| Formula | Symmetry | Case | Functional | Remark | Result | experiment |
|---|---|---|---|---|---|---|
| BiLiSbCl | R3m | pressure: 1 GPa | DFT-PBE | - | mh* (harmonic average over directions) 0.184 m_e | - |
| tetragonal Ruddlesden-Popper Hf2Sr3O7 | I4/mmm | - | r²SCAN+SOC | - | mh* (harmonic average over directions) 1.452 m_e | - |
| Al3B2P2As3 | R3m | - | DFT-PBE | - | mh* (harmonic average over directions) 0.286 m_e | - |
| Ga2AlYN4 | R3m | - | optB88-vdW | - | mh* (harmonic average over directions) 0.670 m_e | - |
| SnTiCa2O6 | P4mm | lattice parameters set to Pb2TiSnO6 values | PBEsol+U | doubtful | mh* (harmonic average over directions) 1.605 m_e | - |
| MoSeTe | P-6m2 | +0.75% isotropic strain within the (0001) plane | DFT (r2SCAN) | - | mh* (harmonic average over directions) 0.913 m_e | - |
| ZrSSe | - | 2D form | MS2 | - | mh* (harmonic average over directions) 0.239 m_e | - |
| SnGeSSe | - | sheet, +2% uniaxial strain along a shortest lattice vector | WC | - | mh* (harmonic average over directions) 0.180 m_e | - |
| MnSO4 | Cmcm | -0.75% isotropic strain within the (100) plane | DFT-PBE | - | mh* (harmonic average over directions) 1.263 m_e; maximum local spin moment 4.542 μ_B; strain energy 0.633 meV atom⁻¹; mean in-plane normal stress in the tension-positive convention -0.675 GPa | MnSO4 (Cmcm): ordered moment 4.8 μB (for Mn, at 4.2 K, by neutron diffraction, on a polycrystal) |
| LiNaSe2 | P63/mmc | - | DFT-PBEsol | - | mh* (harmonic average over directions) 0.658 m_e | - |
| GaInTe3 | Cm | - | DFT-PBE | doubtful: the gap is so narrow that the bands may be inverted | mh* (harmonic average over directions) 0.424 m_e | - |
| rutile-type CaBr2 | - | pressure: 3 GPa | DFT-PBE | - | mh* (harmonic average over directions) 1.536 m_e | - |
| beta-quartz SiO2 | - | biaxially strained by +2% in the (10-10) plane, cell otherwise fixed | SCAN | doubtful | mh* (harmonic average over directions) 2.718 m_e | - |
| MgSiO3 ilmenite | - | -1% isotropic strain within the (0001) plane | DFT-PBEsol | doubtful | mh* (harmonic average over directions) 2.988 m_e | - |
| TeSe2 | P43212 | +2% isotropic strain within the (110) plane | DFT-PBEsol | - | mh* (harmonic average over directions) 0.479 m_e | - |
| Ta3VO10 | Pm | - | DFT-PBE | - | mh* (harmonic average over directions) 2.602 m_e | - |
| ZrHf2GeO8 | Cm | lattice parameters set to Hf2TiGeO8 values | PBEsol+U | doubtful | mh* (harmonic average over directions) 4.535 m_e | - |
| tetragonal BaO2 | I4/mmm | +1.5% uniaxial strain along [110] | DFT (r2SCAN) | - | mh* (harmonic average over directions) 2.786 m_e; strain energy 1.460 meV atom⁻¹; uniaxial stress σ (positive in tension) 1.831 GPa | - |
| Ge3Sn3N8 | P-6 | pressure: 10 GPa | DFT-PBE | doubtful | mh* (harmonic average over directions) 1.556 m_e | - |
| cotunnite-type SnCl2 | - | +4.5% isotropic strain within the (100) plane | rev-vdW-DF2 | - | mh* (harmonic average over directions) 1.126 m_e; strain energy 10.37 meV atom⁻¹; mean in-plane normal stress in the tension-positive convention 1.481 GPa | - |
| Li3PS2Se2 | Fmm2 | -3% uniaxial strain parallel to [001] | DFT-PBE | - | mh* (harmonic average over directions) 1.212 m_e; strain energy 0.595 meV atom⁻¹; uniaxial stress σ (positive in tension) -0.316 GPa | - |
| SnGe2Te3 | P-3m1 | - | DFT-PBE | doubtful: the gap is so narrow that the bands may be inverted | mh* (harmonic average over directions) 0.031 m_e | - |
| Ba2ZrTiO6 | P4/mmm | +1% uniaxial strain along [001] | DFT (r2SCAN) | doubtful | mh* (harmonic average over directions) 1.274 m_e | - |
| ZnMg2O3 | Immm | +3% isotropic strain within the (001) plane | DFT-PBEsol | doubtful | mh* (harmonic average over directions) 2.463 m_e | - |
| cubic perovskite TiBaO3 | - | +2% uniaxial strain parallel to [001] | DFT-PBEsol | - | mh* (harmonic average over directions) 1.127 m_e; strain energy 3.815 meV atom⁻¹; uniaxial stress σ (positive in tension) 4.763 GPa | - |
| AlGa3In2P6 | P3m1 | - | AM05 | - | mh* (harmonic average over directions) 0.284 m_e | - |
| PtHfS2Se2 | - | 2D form | DFT-PBEsol | - | mh* (harmonic average over directions) 0.193 m_e | - |
| Sn2YKO6 | Amm2 | pressure: 2.5 GPa | GLLB-SC | - | mh* (harmonic average over directions) 1.997 m_e | - |
| Ga3AlP4 | Amm2 | at 6 GPa | DFT-PBEsol | - | mh* (harmonic average over directions) 0.253 m_e | - |
| AlGa2InO6 | Cm | - | DFT-PBEsol | - | mh* (harmonic average over directions) 3.202 m_e | - |
| Ta2LiNaO6 | R3 | - | DFT (r2SCAN) | - | mh* (harmonic average over directions) 2.551 m_e | - |
| SiSn | F-43m | - | DFT-PBEsol | - | mh* (harmonic average over directions) 0.085 m_e | - |